Formula, Space group, System, experiment, Theory, Remark, Result
MgY, #187, "neutral Mg antisite on the Y site (next to 12 Y), supercell of 24 atoms", -, MS2, -, DOS near E_F (about ±0.4 eV) 1.087 states/eV per atom
ordered Hf₀.₅Zr₀.₅S₂, #10, "2D form, 3-layer-thick film", -, PBE+D3(BJ), doubtful, electron effective mass 0.43 m_0
Ge3Sn3N8, Pm, -, -, PBEsol, -, average distance d_avg from Sn to the 4 nearest atoms 2.023 Å
LaSiGeTaO₈, #119, -, -, PBEsol, -, cell volume per atom 12 Å³/atom
rock salt HfC, #225, "Sc replacing Hf, 1 in every 16 substituted", -, SCAN, -, DOS near E_F (about ±0.4 eV) 0.136 states/eV per atom
MoReS4, Cm, "sheet, 3 layers", -, LDA, -, E_vac − E_F 4.7 eV
InAl₄P₃As₂, #160, -, -, PBE, -, bulk modulus B_0 71 GPa
NbN, -, "film, in (112̄0) orientation,, ≈8 Å thick, Nb → Zr substitution at the outermost Nb sites", -, PBEsol, -, DOS near E_F (about ±0.2 eV) 0.664 states/eV per atom
chalcopyrite CuInS₂ (110), #122, d_slab = 7.9 Å, CuInS2 (I-42d): ionisation energy 5.05 eV, PBEsol, -, ionisation energy 5.2 eV
TaWS₂Se₂, #187, "neutral Ta vacancy defect, supercell of 24 atoms", -, PBE+D3(BJ), -, average nearest-neighbor outward relaxation at the defect site -0.013 Å; maximum displacement of a host atom from its unrelaxed position 0.074 Å
ordered Si₀.₅Ge₀.₅O₂, #30, "vanadium replacing Ge, 1 in every 4 substituted", -, HSE06, doubtful, calculated largest energy gap near the Fermi level 2.874 eV
ordered CdSe₀.₅Te₀.₅ (112̄0), #156, d_slab = 4.5 Å, -, PBE, -, surface energy 0.2 J/m²
FeCo₂Ni, #123, "Cu replacing Fe, 12.5% Cu-doped", -, PBEsol, -, lattice constant a 3.469 Å; cell parameter along the c axis 3.514 Å; mean dopant–neighbour distance over the 12 closest atoms 2.469 Å; change in average atomic volume -0.016 %
Heusler VMn2Al, Fm-3m, "(110) surface, 8.1 Å film", -, PBEsol, doubtful, ⟨d_NN⟩ 2.426 Å; film thickness measured between the outermost atomic centers 6.444 Å; minimum distance between any two atoms 2.350 Å
rock salt NaBr (001), #225, d_slab = 14.8 Å, bulk NaBr (Fm-3m): band gap 7.1 eV, PBE, -, calculated E_g^dir 4.280 eV
Al₂B₂As₃Sb (010), #8, d_slab = 5.6 Å, -, PBEsol, -, ⟨d_NN⟩ 2.196 Å; film thickness measured between the outermost atomic centers 4.466 Å; minimum distance between any two atoms 2.039 Å
HfPtS₄, #10, "2D form, thickness 1 layer", -, PBE+D3(BJ), doubtful: the cell's symmetry or starting geometry may have kept it from a lower structure, ionisation energy 6.0 eV
monoclinic Ga₂O₃, -, -, "volume 10.44 Å³/atom (273 K, diffraction)", MACE-MPA-0 (machine-learned potential), -, cell volume per atom 11 Å³/atom
Ga₂Te₅ (100), #87, d_slab = 7.9 Å, -, PBE, -, E_vac − E_CBM 4.0 eV
B1 MgS, -, "As replacing S, 12.5% As-doped", -, LDA, doubtful, cell spin magnetic moment 0.374 μB; max. atomic spin moment m_s 0.145 μB
InGaAlAs₃ (112̄0), #156, d_slab = 8.2 Å, -, PBE+D3(BJ), doubtful: it includes the strain energy of another functional's geometry, surface energy 0.7 J/m²
zinc blende InSb (110), -, d_slab = 4.7 Å, -, r2SCAN, -, surface energy 0.4 J/m²
LaZn₂AlAs, #129, -, -, PBE, -, DOS near E_F (about ±0.4 eV) 0.333 states/eV per atom
Bi2Sb2S3Te3, -, "Sn substituting for Bi in a sheet, 1 in 4", -, r2SCAN, "doubtful: the moment doesn't fit the electron count, so bands are partly filled on this k-mesh", calculated largest energy gap near the Fermi level 0.292 eV; calculated highest occupied to lowest unoccupied eigenvalue gap 0.000 eV